First-principles data

MgAu2Al (space group Fm-3m) was studied in DFT-r2SCAN, where its formation enthalpy equals -0.50 eV atom⁻¹.
NbZrN (space group No. 129) was studied in PET-OMat-S (machine-learned potential), where its atomic volume equals 14.6 Å³ per atom.
Within DFT-PBEsol, Ni8Pt (space group No. 139) (non-spin-polarized) is found to have an atomic volume of 10.9 Å³ per atom.
Within PET-OMat-S (machine-learned potential), Fe5Ta4Ti (space group No. 123) is found to have a bulk modulus K of 198 GPa.
BaYZn2Ga2 (space group P-3m1) was studied in DFT-r2SCAN, where its electronic DOS in a window of about ±0.2 eV centered on the Fermi energy equals 0.391 states/eV per atom.
In the lab, PbZrO3 (Pbam) shows a volume of 14.25 Å³/atom (300 K, diffraction). PbZrO3 (space group R3c) was studied in WC, where its atomic volume equals 14.2 Å³ per atom.
As measured, InSe (P63/mmc) has a band gap of 1.34 eV (as the energy of the lowest free exciton, at 17 K, by optical absorption, on a single crystal). Within GW (G0W0@PBE), beta-InSe (space group No. 194) is found to have a theoretical electronic band gap of 1.22 eV.
Within vdW-DF3-opt1, Pd5Y2Si2 (space group No. 123) is found to have an electronic DOS in a window of about ±0.2 eV centered on the Fermi energy of 0.331 states/eV per atom.
C3H9ISn (space group P21/m) (at 4.5 GPa) was studied in HSE06+D3(BJ) (remark: doubtful: the cell isn't fully relaxed), where its theoretical electronic band gap equals 4.13 eV.
In the lab, Ag3PS4 (Pmn21) shows a volume of 21.32 Å³/atom (diffraction). Within DFT-r2SCAN, Ag3PS4 (space group Pmn21) is found to have an atomic volume of 21.3 Å³ per atom.
Within DFT-r2SCAN, Ni2Pt7 (space group No. 162) (ferromagnetic order) is found to have a theoretical electronic band gap of 0.00 eV.
AlMoNbC (space group No. 164) was studied in r²SCAN+SOC (remark: doubtful: it includes the strain energy of another functional's geometry), where its formation enthalpy equals -0.42 eV atom⁻¹.
SrMg2P2 (space group I4/mmm) (on the lattice of BaMg2P2) was studied in DFT-r2SCAN, where its hole eff. mass (directional harmonic avg.) equals 0.536 m₀.
Within DD-RSH-CAM, BiSrCs (space group No. 129) (at a pressure of 3 GPa) is found to have a theoretical minimum direct band gap of 1.898 eV.
Within SevenNet-l3i5 (machine-learned potential), Pd6MnV (space group No. 123) (at a pressure of 10 GPa) is found to have an arithmetic mean of the Voigt and Reuss shear moduli of 79.33 GPa, an isotropic Young's modulus in the Voigt–Reuss–Hill (VRH) scheme of 210.6 GPa, an elastic constant C11 of 266.1 GPa, an elastic constant C12 of 167.2 GPa, an elastic constant C13 of 172.3 GPa and an elastic constant C33 of 276.1 GPa.
SnCuPd2 (space group No. 225) (at a pressure of 4 GPa) was studied in DFT-PBEsol, where its atomic volume equals 14.8 Å³ per atom.
Pt2CuAl (space group Pmmm) was studied in TM, where its electronic DOS in a window of about ±0.2 eV centered on the Fermi energy equals 0.240 states/eV per atom, its avg. Fermi velocity vF equals 8.375 10⁵ m/s and its E − E(P4/mmm) equals 17.21 meV atom⁻¹.
CuSe (space group No. 12) was studied in DFT-HSE06, where its theoretical electronic band gap equals 0.00 eV.
Nb2TaS3Se3 (space group No. 8) was studied in rev-vdW-DF2, where its D_calc equals 6.243 g cm⁻³, its mean nearest-neighbor separation equals 2.511 Å, its lattice constant a equals 12.65 Å, its b lattice parameter equals 3.386 Å, its c-axis lattice parameter equals 9.993 Å and its cell angle beta (conventional cell) equals 119.6 °.
Within DFT-r2SCAN, Hf2ZrBa3O9 (space group No. 123) (at a pressure of 3 GPa) is found to have an atomic volume of 14.3 Å³ per atom.
NbCoSn (space group P-62m) was studied in SevenNet-0 (machine-learned potential) (remark: doubtful: it relaxed to a cell whose proportions differ from the given one's by over 8%), where its formation enthalpy equals -0.16 eV atom⁻¹.
Within DFT-r2SCAN, PdNi2Co3FeMn (space group No. 12) is found to have an atomic volume of 11.9 Å³ per atom.
Within MS2, RhZrHf4 (space group No. 123) (uniaxial [001] strain of +1%) is found to have an electronic DOS in a window of about ±0.2 eV centered on the Fermi energy of 1.002 states/eV per atom.
InPt3Mg4 (space group No. 123) was studied in DFT (LDA), where its theoretical electronic band gap equals 0.00 eV.